According to r2SCAN+rVV10, IrSb (P63/mmc) has a density of 13.47 g/cm³, an energy above the convex hull of competing phases of 100 meV atom⁻¹, a cohesive energy of 5.42 eV atom⁻¹ and a density of states at the Fermi level of 0.44 per eV per atom.

In experiments on CsH (Fm-3m), the volume is 32.40 Å³/atom (diffraction). According to r2SCAN+rVV10, CsH (Cmcm) has a mean atomic volume of 28.2 Å^3/atom.

At the r2SCAN meta-GGA level, La2Yb (P-3m1) shows a maximum magnetic moment on an individual atom of 0.05 Bohr magnetons, a μ_0M_s of 0.01 T, a magnitude of the spin polarization at the Fermi level of 20 % and an energetic preference for ferromagnetism over the lowest-lying alternative ordering of 12 meV per magnetic atom.

At the HSE06+D3 level, AgGa2SbTe2 (Cmc21) shows a magnetic moment of 0.00 μB per atom.

According to HSE06 hybrid DFT, ZnAsP (I212121) has a magnetic moment of 0.00 μB per atom.

According to HSE06 hybrid DFT, Na2Te3 (Immm) has a calculated E_gap of 0.48 eV.

When AgI (P63mc) is measured, the density is 5.67 g/cm³ (β, wurtzite). When AgI (phase not stated) is measured, the cohesive energy is 109 kcal/mol, or 2.36 eV per atom (four-coordinate structure). According to r2SCAN+rVV10, β-AgI (P63mc) has a density of 5.63 g/cm³ and a cohesive energy of 2.56 eV atom⁻¹.

According to r2SCAN+rVV10, NaSr2Ni3N3 (Pmmm) has a mean atomic volume of 16.1 Å^3/atom.

At the r2SCAN+rVV10 level, Na3SrB5O10 (P-1) shows a magnetic moment of 0.00 μB per atom.

At the r2SCAN meta-GGA level, Mg6V4As2O21 (C2/m) shows an optical dielectric constant of 3.65, a lowest optic-mode frequency ω_opt,min of -84 cm⁻¹ and a maximum zone-center phonon frequency with LO-TO splitting of 1070 cm⁻¹.

According to HSE06 hybrid DFT, SrAuP (Pnma) has a calculated E_gap of 0.82 eV.

At the the Bethe-Salpeter equation (on r2SCAN's bands) level, MgSb2O4 (P42/mbc) shows a BSE binding energy of the lowest singlet exciton of 0.464 eV, an energy offset ΔE of the lowest optically bright exciton from the lowest singlet state of 356 meV, an energy spacing from the lowest singlet exciton (S1) to the first nondark one of 254 meV and an exciton singlet–triplet splitting of 248.1 meV.

According to r2SCAN meta-GGA, Ti2MoC3 (P63/mmc) has a magnetic moment of 0.00 μB per atom.

Experimentally, NaIO3 (orthorhombic, Pnma) has a density of 4.28 g/cm³ (298 K). According to r2SCAN meta-GGA, NaIO3 (R3c) has a density of 4.21 g/cm³, an energy above the convex hull of competing phases of 32 meV atom⁻¹ and a cohesive energy of 3.10 eV atom⁻¹.

According to HSE06 hybrid DFT, CsKPdC2 (P3m1) has a calculated Eg^dir of 2.47 eV.

According to DFT (PBEsol), Na2PtH3 (Immm) has a density of 5.37 g/cm³ and a density of states at the Fermi level of 0.10 per eV per atom.